DFT results

Au, at 6 GPa
functional: PET-OMAD-S (machine-learned potential)
bulk modulus B_0: 197 GPa
measured: Au (Fm-3m) at ambient pressure: bulk modulus = 173.2 GPa (298 K, isothermal)

tungsten arsenide WAs (I4₁md)
functional: DFT-PBEsol
bulk modulus B_0: 222 GPa

YRh₃Al intermetallic (Pm3̄m)
functional: PET-OMAD-S (machine-learned potential)
bulk modulus B_0: 134 GPa

HfPd₂ intermetallic (I4/mmm)
functional: DFT-PBEsol
bulk modulus B_0: 181 GPa

TiIr₃ intermetallic (I4/mmm)
functional: PET-OMAD-S (machine-learned potential)
bulk modulus B_0: 299 GPa

antiperovskite Sc3AlC (Pm-3m)
functional: DFT-PBEsol
bulk modulus B_0: 106 GPa

defect chalcopyrite ZnAl₂Te₄
functional: PET-OMAD-S (machine-learned potential)
bulk modulus B_0: 32 GPa

TiHfCP (P4/mmm)
functional: DFT (r2SCAN)
bulk modulus B_0: 176 GPa

NbMo intermetallic (Pm3̄m)
functional: DFT (r2SCAN)
bulk modulus B_0: 225 GPa

aluminum hydride AlH₃ (R3̄c), +2% biaxial strain in the (10-10) plane
functional: DFT-PBEsol
bulk modulus B_0: 34 GPa
measured: AlH3 (R-3c): bulk modulus = 45.3 GPa (powder, synchrotron X-ray diffraction in a diamond anvil cell to about 50 GPa)

TiNbMo₂ intermetallic (P2/m)
functional: DFT-PBEsol
bulk modulus B_0: 208 GPa

TaTiRh₆ intermetallic (Fm3̄m)
functional: DFT-PBEsol
bulk modulus B_0: 278 GPa

NbMoCSi (P3m1)
functional: DFT-PBEsol
bulk modulus B_0: 240 GPa

Li3Ga2 (R-3m)
functional: PET-OMAD-S (machine-learned potential)
bulk modulus B_0: 39 GPa

MgO (Fm-3m), +3% shear strain between [001] and [110]
functional: DFT-PBEsol
bulk modulus B_0: 158 GPa
measured: unstrained MgO (periclase, Fm-3m): bulk modulus = 162 GPa (298 K)

rock-salt LiCl (Fm-3m)
functional: DFT-PBEsol
bulk modulus B_0: 35 GPa
measured: bulk modulus = 31.9 GPa (isothermal, static compression)

ordered RbI₀.₇₅Br₀.₂₅ (Pm3̄m)
functional: DFT-PBEsol
bulk modulus B_0: 12 GPa

B2 ScRu (Pm-3m)
functional: DFT-PBEsol
bulk modulus B_0: 157 GPa

Cd2HgSe3 (I-4m2)
functional: PET-OMAD-S (machine-learned potential)
bulk modulus B_0: 51 GPa

aluminum boride AlB₂ (P6/mmm)
functional: DFT-PBEsol
bulk modulus B_0: 189 GPa
measured: bulk modulus = 170 GPa

ordered Mg₀.₅Cd₀.₅Te (Cm)
functional: DFT-PBEsol
bulk modulus B_0: 39 GPa

LuPdGe (P63mc)
functional: DFT-PBEsol
bulk modulus B_0: 117 GPa

Nb2AsP (P-6m2)
functional: DFT-PBEsol
bulk modulus B_0: 186 GPa

rock-salt CsCl (Fm-3m)
functional: PET-OMAD-S (machine-learned potential)
bulk modulus B_0: 15 GPa
measured: CsCl (phase not stated): bulk modulus = 18.2 GPa (adiabatic)